DFT results

Calculations on the (0001) face of Ir2Ru in P-3m1, #164 (thickness t = 20.1 Å) with PW91 (remark: doubtful: it includes the strain energy of another functional's geometry) yield an E_surf of 1.99 J m-2. Calculations on the (110) surface of LiPd2Sn in Fm-3m (9.0 Å film) with PBE yield a workfunction of 4.25 eV. Calculations on zinc-blende SnC with PBE yield a formation energy of 0.75 eV/atom. Calculations on Bi7Pt4Sb in R3, #146 with SCAN (remark: doubtful: it includes the strain energy of another functional's geometry) yield a formation energy referenced to the Pa-3 phases of PtBi2 and PtSb2 of 5.201 meV/atom. Calculations on the (010) face of FeB-type NiY in Pnma, #62 (thickness t = 6.1 Å) with PBEsol yield an E_surf of 1.44 J m-2. Experimentally, HfN (Fm-3m) has a volume of 11.53 Å³/atom (diffraction). Calculations on HfN in P63/mmc, #194 with SevenNet-l3i5 (machine-learned potential) yield a volume of 11.7 A^3/atom. With r²SCAN+rVV10, we obtain for the Va_Mg^0 defect in In2Mg in C2/m, #12 (27-atom supercell, In-rich conditions) (remark: doubtful: it includes the strain energy of another functional's geometry) a formation energy of 0.47 eV. Calculations on Al8CuPt2Co in Cmmm, #65 with WC yield a calculated bandgap of 0.00 eV. With PBE+D3(BJ), we obtain for an ultrathin sheet of ZnSn3O4 in Pmm2, #25 (N = 2 layers) (remark: doubtful) an E_vac − E_VBM of 3.99 eV. With PBE+D3(BJ), we obtain for an ultrathin sheet of BiSbSe2Te in P2/m, #10 (1 layer thick) an E_vac − E_VBM of 5.59 eV. With LAK, we obtain for the Nb_Mo defect in a sheet of Mo2ZrO8 (with 25% niobium) (remark: doubtful) an E_vac − E_VBM of 8.69 eV. Calculations on AlIn4As3PSb in P1, #1 with PBEsol+D3 yield a hole conductivity effective mass (directional harmonic mean) of 0.063 m_0 and a formation energy referenced to the I-4 phases of In4AlP4Sb and In4AlAs4Sb of 0.458 meV/atom.